tetragonal Mn2NiAl3 (space group #123) by GGA-PBEsol -> volume 12 Å³ per atom
orthorhombic Zr2MnB4 (space group #71) by GGA-PBEsol -> formation energy -0.5 eV per atom
NaLi2SeCl (space group I4mm) by LAK -> formation energy -1.6 eV per atom
Al2In2PAsSb2 (space group Cm), -1.5% uniaxial strain along [100], other dimensions held by MACE-MPA-0 (machine-learned potential) (remark: without LO-TO splitting) -> highest zone-center phonon 344 cm⁻¹
trigonal InGa3PSb3 (space group #156), -1% [1-100] uniaxial strain by PET-OMAD-S (machine-learned potential) -> lowest optical phonon at the zone centre (negative if imaginary) 28.47 cm⁻¹
Rb2ZrBr5I (space group I4mm) by r²SCAN (remark: doubtful) -> hole mass (harmonic mean over directions) 0.951 m_e
tetragonal CuAl3As2S2 (space group #115) by MACE-MPA-0 (machine-learned potential) -> elastic constant C44 43.54 GPa, Poisson's ratio (Hill average) 0.322, longitudinal speed of sound in a polycrystal 5.781 km/s, transverse speed of sound in a polycrystal 2.965 km/s, elastic Debye temperature 357.8 K
orthorhombic BaO2 (space group #63), uniaxial [010] strain of -3.6%, laterally clamped by GGA-PBEsol (remark: without LO-TO splitting) -> highest zone-center phonon 906 cm⁻¹; vs experiment: unstrained BaO2 (I4/mmm): highest zone-centre phonon = 843 cm⁻¹ (powder, Raman)